When Si3N4 (Fd-3m) is measured, the band gap is 4.8 eV (cubic spinel, powder, soft X-ray absorption and emission spectroscopy). At the DD-PBE0 level, gamma-trisilicon tetranitride (Fd3̄m) shows a calculated widest gap near the Fermi level of 5.117 eV and a calculated gap between filled and empty levels of 5.117 eV.
According to DFT (r2SCAN), Al4GaB7P12 (Cm) (close pair) (remark: doubtful: the cell isn't fully relaxed) has a calculated widest gap near the Fermi level of 0.577 eV and a calculated gap between filled and empty levels of 0.577 eV.
According to B3PW91, Br on the O site (site 1 of 2) in monoclinic nickel(II) metaborate (C2/c) (3.12% Br) (remark: not the ground state) has a calculated widest gap near the Fermi level of 1.954 eV, a calculated gap between filled and empty levels of 0.872 eV, a net spin moment of the cell of 15 μB and a largest spin moment on one atom of 1.727 μB.
According to r²SCAN0, RaGa2SiSe6 (P1) has a calculated widest gap near the Fermi level of 4.299 eV and a calculated gap between filled and empty levels of 4.299 eV.